DFT results

Au2MnGeS4 (I-42m) / MACE-MPA-0 (machine-learned potential) / energy of formation: -0.21 eV per atom
LaZn3PAs2 (No. 187) / DFT-LDA / energy of formation: -0.22 eV per atom
Y2PbZrO6 (R32) / optB88-vdW / energy of formation: -3.14 eV per atom
AgPtCu (No. 156) / DFT (PBEsol) / energy of formation: -0.04 eV per atom
TaNiSi2 (No. 139) / DFT (PBE) / energy of formation: -0.18 eV per atom
NaCl-type HgO / PBE+D3(BJ) / energy of formation: -0.19 eV per atom [expt.: HgO (yellow, orthorhombic, Pnma): formation enthalpy -90.83 kJ/mol (298 K)]
BiMn2ScO6 (No. 146) / DFT (PBE) / energy of formation: -1.98 eV per atom
SrZrO3 (No. 74) / DFT (PBEsol) (remark: doubtful: it includes the strain energy of another functional's geometry) / energy of formation: -3.38 eV per atom [expt.: SrZrO3 (orthorhombic perovskite, Pnma): formation enthalpy -1768 kJ/mol, or -3.664 eV/atom (powder, 298.15 K, emf third-law analysis combined with binary oxide data)]
Sc4AlN5 (No. 166) / MACE-MPA-0+D3(BJ) (machine-learned potential) / energy of formation: -1.94 eV per atom
Cd2SeTe (No. 156) / DFT (PBE) / energy of formation: -0.52 eV per atom
MnHfO2Br2 (No. 35) / rev-vdW-DF2 / energy of formation: -2.20 eV per atom
PtMn2 (No. 71) / DFT (PBE) (remark: not the ground state; doubtful) / energy of formation: -0.04 eV per atom